Simulation summary

When YNiB2 (space group Amm2) is calculated with DFT-r2SCAN (remark: without LO-TO splitting), the top optical phonon is 1021 cm⁻¹.
We ran DFT-PBEsol on Ca2MgS3 (space group Cc) (same cell size and shape as Ca2MgSe3) (remark: without LO-TO splitting) and found that its top optical phonon is 250 cm⁻¹.
We ran DFT-HSE06 on Ru2Al2Ge (space group P-3m1) (remark: without LO-TO splitting) and found that its top optical phonon is 365 cm⁻¹.
We ran rVV10 on SnBr2 (space group C2/m) (at 4 GPa) (remark: without LO-TO splitting) and found that its top optical phonon is 164 cm⁻¹.
When Ga5P3Sb2 (space group Imm2) is calculated with DFT-r2SCAN (remark: without LO-TO splitting), the top optical phonon is 375 cm⁻¹.
When TiNi2 (space group Cmcm) (+2% [010] uniaxial strain) is calculated with MEAM (force field) (remark: doubtful: it relaxed to a cell whose proportions differ from the given one's by over 8%; without LO-TO splitting), the top optical phonon is 302 cm⁻¹.
When Nb3Co2In3 (space group P-62m) is calculated with DFT-r2SCAN (remark: without LO-TO splitting), the top optical phonon is 213 cm⁻¹.
In experiments on KN3 (I4/mcm), the highest zone-centre phonon is 2002 cm⁻¹ (infrared). When tetragonal KN3 (space group I4/mcm) is calculated with DFT-r2SCAN (remark: without LO-TO splitting), the top optical phonon is 2108 cm⁻¹.
We ran DFT-PBEsol on YTaN2 (space group R-3m) (remark: without LO-TO splitting) and found that its top optical phonon is 535 cm⁻¹.
We ran PET-OMat-S (machine-learned potential) on Cu2HgSiSTe2Se (space group Cm) (remark: without LO-TO splitting) and found that its top optical phonon is 437 cm⁻¹.
When CsKPbF6 (space group P3m1) (-2% biaxial strain in the (0001) plane) is calculated with DFT-r2SCAN (remark: without LO-TO splitting), the top optical phonon is 512 cm⁻¹.
We ran SG4 on KTlI2 (space group R3m) (under uniaxial strain of +4.5% in the [11-20] direction, other dimensions fixed) (remark: without LO-TO splitting) and found that its top optical phonon is 97 cm⁻¹.
We ran DFT-PBEsol on TiMoSi2C4 (space group P3m1) (at 4 GPa) (remark: without LO-TO splitting) and found that its top optical phonon is 778 cm⁻¹.
When ordered Cd0.5Zn0.5Te (space group Pmm2) (biaxial ε∥ = +2%, (001) plane) is calculated with DFT-r2SCAN (remark: without LO-TO splitting), the top optical phonon is 181 cm⁻¹.
We ran DFT-r2SCAN on ordered In0.4Ga0.2Al0.4P (space group I-4m2) (sheared by +2.25% between the [110] and [001] axes) (remark: without LO-TO splitting) and found that its top optical phonon is 443 cm⁻¹.
When Ti3Sn (space group Pm-3m) (under uniaxial strain of +1% in the [111] direction, other dimensions fixed) is calculated with DFT-HSE06 (remark: without LO-TO splitting), the top optical phonon is 260 cm⁻¹.
We ran DFT-PBEsol on RbK2ScCl6 (space group R-3) (+1.5% [11-20] uniaxial strain) (remark: without LO-TO splitting) and found that its top optical phonon is 283 cm⁻¹.
We ran DFT-PBEsol on Ir2ZnGe (space group Fm-3m) (remark: without LO-TO splitting) and found that its top optical phonon is 216 cm⁻¹.
When D03 Mn3Ga (space group Fm-3m) is calculated with SevenNet-l3i5 (machine-learned potential) (remark: not the ground state; without LO-TO splitting), the top optical phonon is 242 cm⁻¹.
We ran r2SCAN+D3(BJ) on CaLaAsSe (space group R3m) (remark: without LO-TO splitting) and found that its top optical phonon is 218 cm⁻¹.
When ordered AlP0.8As0.2 (space group I-4m2) (-2.4% [100] uniaxial strain) is calculated with DFT-r2SCAN (remark: without LO-TO splitting), the top optical phonon is 490 cm⁻¹.
When ordered In0.2Al0.8P0.2As0.8 (space group R3m) is calculated with DFT-PBEsol (remark: without LO-TO splitting), the top optical phonon is 427 cm⁻¹.
We ran DFT-PBEsol on HfRuVSi2 (space group I-4m2) (remark: without LO-TO splitting) and found that its top optical phonon is 520 cm⁻¹.
We ran DFT-HSE06 on AuGeAs (space group P3m1) (remark: without LO-TO splitting) and found that its top optical phonon is 169 cm⁻¹.